Calculated properties

Q: What does revTPSS give for Mn5Si3 (P6_3/mcm) (remark: doubtful: the average over energy may be far from the value at the Fermi level itself, and can even change the other way)?
A: The density of states within about 0.4 eV of the Fermi level is 1.060 states/eV per atom.

Q: What does BLYP give for Pb3Au2Zn2P4 (P-3m1)?
A: The density of states within about 0.4 eV of the Fermi level is 0.198 states/eV per atom.

Q: What does MS1 give for Sn8GePb7 (P-4) (pressurized to 1 GPa)?
A: The density of states within about 0.4 eV of the Fermi level is 0.183 states/eV per atom.

Task: estimate the AM05 result for ScTi3Bi2P2 (P3m1) (P3m1 order with 24% unlike pairs) (remark: doubtful: a label or description may not fit the structure that was computed).
Answer: density of states within about 0.4 eV of the Fermi level 0.669 states/eV per atom

Q: What does DFT (r2SCAN) give for MnFe14Al (Cmmm) (+1% uniaxial strain along [001])?
A: The density of states within about 0.4 eV of the Fermi level is 0.739 states/eV per atom, the spin polarisation near the Fermi level is -16.37 % and the largest spin moment on one atom is 2.594 μB.

Task: estimate the DFT (PBEsol) result for BaSnCuSe3 (P2_1/m) (under biaxial strain of +2% in the (010) plane).
Answer: density of states within about 0.4 eV of the Fermi level 0.465 states/eV per atom, energy relative to the unstrained cell 3.765 meV/atom and mean in-plane stress, positive in tension 1.040 GPa

Task: estimate the vdW-DF2 result for Nb8Ni3Pt (C2/m).
Answer: density of states within about 0.4 eV of the Fermi level 0.847 states/eV per atom

Task: estimate the hybrid DFT (HSE06) result for In2SnSe (Amm2) (remark: doubtful).
Answer: density of states within about 0.4 eV of the Fermi level 0.263 states/eV per atom

Task: estimate the DFT (r2SCAN) result for Si5C (P2/m) (under biaxial strain of -0.75% in the (001) plane).
Answer: density of states within about 0.4 eV of the Fermi level 0.084 states/eV per atom

Task: estimate the DFT (r2SCAN) result for Ta6Al7 (R-3m).
Answer: density of states within about 0.4 eV of the Fermi level 0.566 states/eV per atom

Q: What does DFT (PBEsol) give for Co2B (Fddd) ((100)-layered antiferromagnetic order)?
A: The density of states within about 0.4 eV of the Fermi level is 1.228 states/eV per atom, the largest spin moment on one atom is 0.950 μB and the energy relative to the ferromagnetic start is 34.08 meV per Co atom.
As measured, Co2B (tetragonal I4/mcm) has an ordered moment of 0.76 μB (for Co, magnetization).

Task: estimate the DFT (r2SCAN) result for HfCr2N (Immm).
Answer: density of states within about 0.4 eV of the Fermi level 0.787 states/eV per atom, spin polarisation near the Fermi level 3.55 %, largest spin moment on one atom 3.001 μB and energy relative to the Cmmm order 22.07 meV/atom

Task: estimate the optB88-vdW+SOC result for fcc Co (collinear uudd ordering).
Answer: density of states within about 0.4 eV of the Fermi level 2.343 states/eV per atom, largest spin moment on one atom 0.000 μB and energy relative to the parallel start 121.9 meV per Co atom
In experiments on Co (cubic close-packed (fcc), nanocrystalline, Fm-3m), the ordered moment is 1.8 μB (film, 21.6 nm, for Co, 300 K, SQUID magnetometry).

Task: estimate the r2SCAN+rVV10 result for Pt10PbGe (Pmmm).
Answer: density of states within about 0.4 eV of the Fermi level 0.763 states/eV per atom

Task: estimate the DFT (r2SCAN) result for Hf7NbC2N2 (Pmm2).
Answer: density of states within about 0.4 eV of the Fermi level 0.420 states/eV per atom

Task: estimate the DFT (r2SCAN) result for Sn3V3C4Ge2 (Pmm2) (lattice parameters set to Sn3Si3C4Ge2 values).
Answer: density of states within about 0.4 eV of the Fermi level 0.600 states/eV per atom

Q: What does DFT (r2SCAN) give for Mn3Al2B2 (Cmmm) (ferromagnetic)?
A: The density of states within about 0.4 eV of the Fermi level is 0.403 states/eV per atom, the spin polarisation near the Fermi level is -8.86 % and the largest spin moment on one atom is 2.947 μB.

Task: estimate the DFT (r2SCAN) result for Hf3Co4Ge4 (Immm).
Answer: density of states within about 0.4 eV of the Fermi level 0.624 states/eV per atom, shear modulus (Hill average) 101.3 GPa, Young's modulus (Hill average) 256.7 GPa, Poisson's ratio (Hill average) 0.267, longitudinal speed of sound in a polycrystal 5.367 km/s and transverse speed of sound in a polycrystal 3.026 km/s

Q: What does DFT (PBEsol) give for Ir6Cu3AlIn2 (C2/m) (lattice parameters set to Ag6Cu3AlIn2 values)?
A: The density of states within about 0.4 eV of the Fermi level is 1.088 states/eV per atom.

Q: What does DFT (PBEsol) give for CdCu2O3 (Pmmn) (lattice parameters set to SrCu2O3 values)?
A: The density of states within about 0.4 eV of the Fermi level is 0.350 states/eV per atom.

Q: What does r2SCAN+D3(BJ)-ATM give for ZrTi3B2 (P-1) (under biaxial strain of -1.5% in the (100) plane)?
A: The density of states within about 0.4 eV of the Fermi level is 0.664 states/eV per atom, the energy relative to the unstrained cell is 6.811 meV/atom and the mean in-plane stress, positive in tension is -5.376 GPa.

Q: What does DFT (PBEsol) give for SrCd6Zn4 (P-6m2)?
A: The density of states within about 0.4 eV of the Fermi level is 0.285 states/eV per atom.

Q: What does DFT (LDA) give for TaPtTe5 (Cmcm) (under biaxial strain of -3% in the (010) plane)?
A: The density of states within about 0.4 eV of the Fermi level is 0.294 states/eV per atom.

Q: What does DFT (PBEsol) give for Ba6Zn2AgIn3 (Immm)?
A: The density of states within about 0.4 eV of the Fermi level is 0.763 states/eV per atom.